Computed values

tetragonal AgInGeSe4 [I-4] | r2SCAN-L | cell volume per atom: 27 Å^3/atom
rhombohedral ordered In0.25Ga0.75P0.5As0.5 [R3m] | DFT-HSE06 | cell volume per atom: 23 Å^3/atom
N2S3O [Cc] | rVV10 | cell volume per atom: 18 Å^3/atom
NbMoSi4C6 [P3m1] | HSE12s | cell volume per atom: 11 Å^3/atom
tetragonal Bi2AsN [P4/mmm] | DFT-PBEsol | cell volume per atom: 22 Å^3/atom
NiAs-type PtSn, ε_biax = -0.75% in the (0001) plane | HISS | cell volume per atom: 20 Å^3/atom [measured: unstrained PtSn (P63/mmc): volume 19.81 Å³/atom (diffraction)]
Sc3GaO [Pmmm] | r2SCAN+D3(BJ)-ATM | cell volume per atom: 17 Å^3/atom
orthorhombic RbCN [Pmmn] | DFT-r2SCAN | cell volume per atom: 26 Å^3/atom